Calculated properties

DFT-r2SCAN gives ordered Ga$_{0.875}$Al$_{0.125}$ (space group Fm$\bar{3}$m) a volume per atom of 17.6 A^3/atom.
When CdS (P63mc) is measured, the volume is 25.12 Å³/atom (diffraction). PET-OMat-S+D3(BJ) (machine-learned potential) gives wurtzite cadmium monosulfide (space group P6$_3$mc) a volume per atom of 25.2 A^3/atom.